formula; space group; case; observed; functional; remark; result
Cs2Na3LiAs2; Pm, No. 6; -; -; DD-r2SCANH; -; "calculated largest gap near E_F 1.391 eV; calculated gap between the highest occupied and lowest unoccupied levels 1.391 eV"
CrCdO6I; P312; neutral Cr interstitial, 27-atom cell; -; r2SCAN+rVV10; not the ground state; "calculated largest gap near E_F 1.247 eV; calculated gap between the highest occupied and lowest unoccupied levels 0.332 eV"
LuAlO3 (lutetium orthoaluminate); Imma, No. 74; substitutional In impurity at the Al site, 1 out of 8; -; DD-r2SCANH; -; "calculated largest gap near E_F 7.257 eV; calculated gap between the highest occupied and lowest unoccupied levels 7.257 eV"
cubic SrTiO3; Pm-3m; Au substituting for Ti, 25% Au; undoped SrTiO3 (perovskite, Pm-3m): band gap = 3.3 eV; HSE06; doubtful: the cell's symmetry or starting geometry may have kept it from a lower structure; "calculated largest gap near E_F 1.579 eV; calculated gap between the highest occupied and lowest unoccupied levels 0.000 eV"
Mg3Nb2O7F; P1, No. 1; two dopants in close proximity; -; HSE06; -; "calculated largest gap near E_F 3.295 eV; calculated gap between the highest occupied and lowest unoccupied levels 1.821 eV; total magnetization of the cell 2 μB; largest local spin magnetic moment μ_spin 0.745 μB"
CaCr2Se4; P2/m, No. 10; substitutional Ti impurity at the Cr site (site 2 of 2), 1 out of 8; -; HSE06; -; "calculated largest gap near E_F 1.059 eV; calculated gap between the highest occupied and lowest unoccupied levels 1.059 eV; total magnetization of the cell 22 μB; largest local spin magnetic moment μ_spin 3.175 μB"
MgHgZn2S4; R3m, No. 160; substitutional Cl impurity at the S site (next to 1 Hg and 3 Mg), 1 out of 16; -; HSE06; -; "calculated largest gap near E_F 1.557 eV; calculated gap between the highest occupied and lowest unoccupied levels 0.000 eV"
AgHg2BSe4; I-4, No. 82; substitutional Bi impurity at the Hg site (site 1 of 2), 1 out of 8; -; HSE06; -; "calculated largest gap near E_F 0.611 eV; calculated gap between the highest occupied and lowest unoccupied levels 0.000 eV"
Cs2Hg3I8; P1, No. 1; -; -; HSE06; -; "calculated largest gap near E_F 2.817 eV; calculated gap between the highest occupied and lowest unoccupied levels 2.817 eV"
BrCl (bromine(I) chloride); Cmcm, No. 63; -; -; SOGGA11; -; "calculated largest gap near E_F 1.938 eV; calculated gap between the highest occupied and lowest unoccupied levels 1.938 eV"
SnSSe; P3m1, No. 156; neutral antisite Se on the S sublattice (site 3 of 4), periodic cell with 36 atoms; SnSSe (alloy, P-3m1): band gap = 1.59 eV (nanostructure, diffuse reflectance); SCAN0; -; "calculated largest gap near E_F 2.089 eV; calculated gap between the highest occupied and lowest unoccupied levels 2.089 eV"
HPbSeBr; C2/m, No. 12; neutral H interstitial, periodic cell with 24 atoms; -; HSE06; doubtful: a hybrid seldom loses a moment, so this one has probably kept a false state from its start; "calculated largest gap near E_F 1.817 eV; calculated gap between the highest occupied and lowest unoccupied levels 0.000 eV; total magnetization of the cell 0.000 μB; largest local spin magnetic moment μ_spin 0.000 μB"
Hf2Sn2S7Se; P3m1, No. 156; neutral missing Hf atom (site 1 of 2), periodic cell with 36 atoms; -; LDA; -; "calculated largest gap near E_F 0.607 eV; calculated gap between the highest occupied and lowest unoccupied levels 0.607 eV"
kesterite MgCu2SnSe4; -; -; -; HSE06; doubtful; calculated largest gap near E_F 1.096 eV
MgZn5SeTe5; P3m1; Au substituting for Mg, 1 in 4; -; HSE06; -; "calculated largest gap near E_F 2.071 eV; calculated gap between the highest occupied and lowest unoccupied levels 0.000 eV"
SnSb2Te4; R-3m, No. 166; -; -; SCAN0; -; "calculated largest gap near E_F 1.038 eV; calculated gap between the highest occupied and lowest unoccupied levels 1.038 eV"
CdZnTe2; P-4m2, No. 115; neutral O interstitial, periodic cell with 32 atoms; -; LDA; -; "calculated largest gap near E_F 0.702 eV; calculated gap between the highest occupied and lowest unoccupied levels 0.702 eV"
SrCaHgP2; Cmc21, No. 36; neutral antisite Ca on the Sr sublattice, periodic cell with 30 atoms; -; HSE06; -; "calculated largest gap near E_F 1.163 eV; calculated gap between the highest occupied and lowest unoccupied levels 1.163 eV"
Zr3SSe5; P3m1, No. 156; -; -; DD-r2SCANH; -; "calculated largest gap near E_F 1.126 eV; calculated gap between the highest occupied and lowest unoccupied levels 1.126 eV"
Ba3SrTa2O9; P-3m1, No. 164; substitutional Re impurity at the Ta site, 1 out of 4; -; HSE06; -; "calculated largest gap near E_F 1.836 eV; calculated gap between the highest occupied and lowest unoccupied levels 0.717 eV; total magnetization of the cell 1.997 μB; largest local spin magnetic moment μ_spin 1.573 μB"
HgZn7SeTe7; Pm, No. 6; neutral missing Zn atom (site 2 of 7), periodic cell with 32 atoms; -; rev-vdW-DF2; -; "calculated largest gap near E_F 0.621 eV; calculated gap between the highest occupied and lowest unoccupied levels 0.000 eV"
RbKS; Pnma; Se substituting for S, 1 in 8; -; HSE06; -; "calculated largest gap near E_F 3.173 eV; calculated gap between the highest occupied and lowest unoccupied levels 3.173 eV"
Ga8P2As5Sb; Pm, No. 6; substitutional Al impurity at the Ga site (site 5 of 8), 1 out of 16; -; HSE06; -; "calculated largest gap near E_F 0.876 eV; calculated gap between the highest occupied and lowest unoccupied levels 0.876 eV"
SnGa2O4; Ama2, No. 40; -; -; PBEsol; -; "calculated largest gap near E_F 2.939 eV; calculated gap between the highest occupied and lowest unoccupied levels 2.939 eV"
CdSn5O6; P1, No. 1; -; -; HISS; -; "calculated largest gap near E_F 1.073 eV; calculated gap between the highest occupied and lowest unoccupied levels 1.073 eV"
CaSeO4 (calcium selenate); Cmce, No. 64; substitutional F impurity at the O site (site 1 of 3), 1 out of 16; -; revPBE0; -; "calculated largest gap near E_F 3.375 eV; calculated gap between the highest occupied and lowest unoccupied levels 3.015 eV; total magnetization of the cell 1 μB; largest local spin magnetic moment μ_spin 0.233 μB"
high-pressure clinoenstatite (MgSiO3); C2/c; -; MgSiO3 (enstatite, Pbca): band gap = 8.8 eV (300 K, normal-incidence specular reflectance); DD-RSH-CAM; -; "calculated largest gap near E_F 9.131 eV; calculated gap between the highest occupied and lowest unoccupied levels 9.131 eV"
In3Ga5As8; Pm, No. 6; neutral missing Ga atom (site 5 of 5), periodic cell with 32 atoms; -; r²SCAN; -; "calculated largest gap near E_F 0.248 eV; calculated gap between the highest occupied and lowest unoccupied levels 0.000 eV"
CaCu3O4; Cmmm, No. 65; -; -; HSE06; doubtful; "calculated largest gap near E_F 2.615 eV; calculated gap between the highest occupied and lowest unoccupied levels 2.615 eV; largest local spin magnetic moment μ_spin 0.650 μB"
WO2Cl2 (tungstyl chloride); -; atomically thin sheet; -; HSE06; -; "calculated largest gap near E_F 3.151 eV; calculated gap between the highest occupied and lowest unoccupied levels 3.151 eV"
In6Al2P5Sb3; Pm, No. 6; -; -; HSE06; -; "calculated largest gap near E_F 0.246 eV; calculated gap between the highest occupied and lowest unoccupied levels 0.246 eV"
YSc3In2N6; C2, No. 5; -; -; TM; -; "calculated largest gap near E_F 1.481 eV; calculated gap between the highest occupied and lowest unoccupied levels 1.481 eV"